DFT results

We ran GGA-PBEsol on the (11-20) surface of PdSe (space group P63/mmc) (7.6 Å film) and found that its work function is 5.1 eV. We ran GGA-PBE on a (010) slab of tantalum niobium carbide (Ta2NbC3) (space group Immm, #71) (6.7 Å thick) and found that its mean distance to the nearest neighbour is 2.165 Å, its distance between the film's outermost nuclei is 4.693 Å and its shortest distance between two atoms is 2.087 Å. We ran PET-OMat-S (machine-learned potential) on Nb4W2Ta3Mo (space group Amm2) and found that its formation energy is 0.0 eV/atom. We ran PET-MAD-S 1.6 (machine-learned potential) on Nb2V2CN3 (space group Cm) and found that its volume is 10 Å³/atom. When Zr4Nb2CN5 (space group P3m1, #156) (far configuration) is calculated with r²SCAN, the shortest distance between the two C atoms is 4.550 Å. When a (10-10) surface slab of barium tantalum sulfide (BaTaS3) (with a thickness of about 12 Å) is calculated with GGA-PBE (remark: doubtful), the density of states within about 0.2 eV of the Fermi level is 0.273 states/eV per atom. When GeCrTe3 (space group R-3) is calculated with GGA-PBEsol, the net magnetic moment is 0.6 μB/atom. In experiments on GeCrTe3 (R-3), the net moment is 0.6 μB/atom (roughly, at 2 K, by SQUID magnetometry, on a single crystal). We ran GGA-PBEsol on TiCuAl4 (space group Cmmm) and found that its lattice constant a is 9.022 Å, its lattice constant b is 11.04 Å and its lattice constant c is 4.317 Å. When a (010) surface slab of lead telluride (PbTe) (thickness of about 8 Å, with substitution of the outermost Te by S) is calculated with rSCAN, the ionization energy is 5.1 eV. We ran WC on a 2D sheet of molybdenum sulfide (MoS2) and found that its calculated band gap is 1.9 eV. We ran GGA-PBEsol on the (100) surface of HfThSi2O8 (space group I-4m2) (10.3 Å film) and found that its surface energy is 0.8 J/m2. When ordered Ge0.75Sn0.25 (space group P3m1, #156) is calculated with r²SCAN, the density of states within about 0.2 eV of the Fermi level is 0.046 states/eV per atom. We ran HSE06@PBE on a (110) slab of thortveitite-type In2Si2O7 (15.6 Å thick) and found that its ionization energy is 8.7 eV. We ran GGA-PBE on the (010) surface of FeNiB2 (space group Pmc21) (7.8 Å film) (remark: doubtful) and found that its work function is 5.2 eV. We ran HSEsol on aluminum indium oxide (AlInO3) (space group R3c, #161) (remark: doubtful: it includes the strain energy of another functional's geometry) and found that its energy of mixing from In2O3 and Al2O3 in the R-3c structure is 47.49 meV/atom. When the (001) surface of RuO2 (space group P42/mnm) (20.1 Å film) is calculated with GGA-PBEsol, the work function is 4.4 eV. Measurements on RuO2 (P42/mnm) find a work function of 4.95 eV (uniformly oxidised above 600 C). We ran rSCAN on platinum sulfide (PtS2) (space group P-3m1, #164) (remark: doubtful: so small a gap may close between the k-points) and found that its calculated band gap is 0.1 eV. Measurements on it find a band gap of 0.95 eV (layer-type structure). When a (010) slab of W3GeSi5 (space group Fmm2, #42) (20.5 Å thick) is calculated with DFT-LDA, the density of states within about 0.2 eV of the Fermi level is 0.365 states/eV per atom. We ran PBE+D3 on Al5GaN4As2 (space group P31m, #157) and found that its calculated band gap is 0.2 eV. When intermetallic PdAg3 (space group P-6m2, #187) is calculated with r²SCAN, the lattice constant a is 2.852 Å, the lattice constant c is 9.465 Å, the density is 10.71 g/cm³, the mean distance to the nearest neighbour is 2.841 Å and the shortest distance between two atoms is 2.838 Å. We ran MACE-MPA-0 (machine-learned potential) on cobalt nickel boride (CoNiB2) (space group Amm2, #38) and found that its bulk modulus is 253 GPa. We ran GGA-PBE on intermetallic Li21Al2Ga12 (space group P-1, #2) (dopants close together) and found that its density of states within about 0.4 eV of the Fermi level is 0.183 states/eV per atom. We ran GGA-PBEsol on a (100) slab of intermetallic HfZrCu (space group I4mm, #107) (4.7 Å thick) and found that its mean distance to the nearest neighbour is 2.735 Å, its distance between the film's outermost nuclei is 2.991 Å and its shortest distance between two atoms is 2.706 Å. When ZrTi (space group P-3m1) is calculated with GGA-PBEsol, the lattice constant a is 3.038 Å, the lattice constant c is 9.793 Å, the density is 5.902 g/cm³, the mean distance to the nearest neighbour is 2.906 Å and the shortest distance between two atoms is 2.803 Å.